Computed values

[DFT (LDA)] FeMn in Pm-3m (remark: doubtful: the result may owe much to the strain of another method's geometry): magnetization M = 1.58 μ_B/atom
[DFT (r2SCAN)] CrPd2Ag in P4/mmm, at 8 GPa: magnetization M = 0.92 μ_B/atom
[hybrid DFT (HSE06)] monoclinic MnS₆F₂ in C2/m: magnetization M = 0.56 μ_B/atom
[optB88-vdW+U] tetragonal titanium molybdenum tungsten oxide (TiMoWO₉) in P4mm: magnetization M = 0.00 μ_B/atom
[DFT-PBEsol] Fe3Pt2PdNi6 in Pmm2: magnetization M = 1.15 μ_B/atom
[DFT (r2SCAN)] TiMnPtIn in F-43m, on the lattice of TiMnPtAl (remark: doubtful): magnetization M = 0.53 μ_B/atom
[HSE03] tetragonal lanthanum nickel tin oxide (La₂NiSnO₆) in P4/mmm: magnetization M = 0.20 μ_B/atom
[hybrid DFT (HSE06)] orthorhombic magnesium iron oxide (MgFe₂O₃) in Immm: magnetization M = 1.33 μ_B/atom
[DFT (r2SCAN)] cubic strontium manganese niobium oxide (Sr₂MnNbO₆) in Fm-3m, initial space group I4/mmm: magnetization M = 0.40 μ_B/atom
[DFT-PBEsol] rhombohedral bismuth ruthenium aluminum oxide (Bi₂RuAlO₆) in R-3, ε_biax = +1% in the (0001) plane: magnetization M = 0.10 μ_B/atom
[DFT-PBEsol] tetragonal Hf₂Pt₂Co₂ZnGa in P-4m2, +2.25% uniaxial deformation along [110], cell otherwise fixed: magnetization M = 0.27 μ_B/atom
[PBEsol+SOC] monoclinic intermetallic Mn₅Au₇ in C2/m: magnetization M = 1.72 μ_B/atom
[BLYP] full-Heusler MnCo₂Sn, ε_biax = +1% in the (111) plane: magnetization M = 1.25 μ_B/atom [measured: unstrained MnCo2Sn (Fm-3m): saturation moment per atom = 1.27 μB (saturation magnetisation)]
[r2SCAN+SOC] trigonal cesium uranium iodide (Cs₂UI₆) in P-3m1: magnetization M = 0.21 μ_B/atom
[hybrid DFT (HSE06)] monoclinic magnesium vanadium fluoride (MgVF₆) in C2/m, ε_biax = -2% in the (100) plane: magnetization M = 0.12 μ_B/atom
[SOGGA11] paramontroseite vanadium(IV) oxide in Pnma, biaxially strained by -2.4% in the (010) plane, cell otherwise fixed: magnetization M = 0.33 μ_B/atom